Simulation summary

When Mg$_2$SiGeO$_6$ [Cm] is calculated with HSE06@PBE, the calculated direct band gap is 5.269 eV.
When Ga3AlP2As2 [P-4m2] is calculated with GW (G0W0@PBEsol), the calculated direct band gap is 1.802 eV.
When YTaO$_4$ (yttrium orthotantalate) [Pmn2$_1$] is calculated with r2SCAN meta-GGA, the calculated direct band gap is 5.122 eV. Experimentally, YTaO4 (C2/c) has a band gap of 5.0 eV (transmittance).
We ran DFT (PBE) on a free-standing 2D crystal of MoSe$_2$ (molybdenum(IV) selenide) (isotropic in-plane strain of +1%) and found that its calculated direct band gap is 1.361 eV.